At the rev-vdW-DF2 level, BPS4 in P-42c shows a V/N of 21.0 A^3/atom. Experimentally, BPS4 (I222) has a volume of 22.15 Å³/atom (diffraction).